Ca3Mg5F16 (P2/c) by r2SCAN+rVV10 → formation energy from the elements -4.00 eV/atom
Hg2BeF4 (P2/c) by r²SCAN → formation energy from the elements -2.25 eV/atom
AgAu2V3O12 (C2/c) by r2SCAN+U → formation energy from the elements -1.38 eV/atom
TbCu4Ag (F-43m) by r²SCAN → formation energy from the elements -0.24 eV/atom
ordered Ba1.5Sr1.5BeO4 (P-6) by r²SCAN → formation energy from the elements -2.83 eV/atom
ordered CsLiSe0.5S0.5 (P4/nmm) by HSE06 → formation energy from the elements -1.28 eV/atom
NaAgSiS3 (Cc) by r2SCAN+rVV10 → formation energy from the elements -0.79 eV/atom
Al6O (P3m1) by r2SCAN+rVV10 → formation energy from the elements -0.73 eV/atom
Pt2SnBi (Pmmn) by r2SCAN+rVV10 → formation energy from the elements -0.44 eV/atom
AlB2-type CrB2 by PBEsol → formation energy from the elements -0.38 eV/atom; vs measured: formation enthalpy -30 kcal/mol (298 K)
AgPS (Pnma) by r²SCAN → formation energy from the elements -0.16 eV/atom
Lu3V8SiO24 (P1) by HSE06 → formation energy from the elements -2.75 eV/atom
SrZn12 (P6/mmm) by r²SCAN → formation energy from the elements -0.13 eV/atom
CsCl-type PdAl by r²SCAN → formation energy from the elements -0.89 eV/atom; vs measured: PdAl (phase not stated): formation enthalpy -180 kJ/mol
In(SeO4)(OH) (P21/c) by HSE06+D3 → formation energy from the elements -1.08 eV/atom
LaTiGe (P4/nmm) by r²SCAN → formation energy from the elements -0.73 eV/atom
MgVSi2O6 (C2/c) by r²SCAN → formation energy from the elements -2.88 eV/atom
Hf5Hg3N3 (P3m1) by r²SCAN → formation energy from the elements -1.06 eV/atom
NiHf11O24 (P-1) by r²SCAN → formation energy from the elements -3.51 eV/atom
CoRuAlSi (P4/nmm) by r²SCAN → formation energy from the elements -0.62 eV/atom
Ba2PdGe2Si (Pmm2) by r2SCAN+rVV10 → formation energy from the elements -0.69 eV/atom
CsHf12N15 (P-62m) by r²SCAN → formation energy from the elements -1.69 eV/atom
Ag16Cd7SnSi8Se24S8 (Cm) by HSEsol → formation energy from the elements -0.46 eV/atom
B1 SrO by r²SCAN → formation energy from the elements -2.98 eV/atom; vs measured: formation enthalpy -592 kJ/mol, or -3.068 eV/atom (298 K, Kubaschewski thermochemical tables)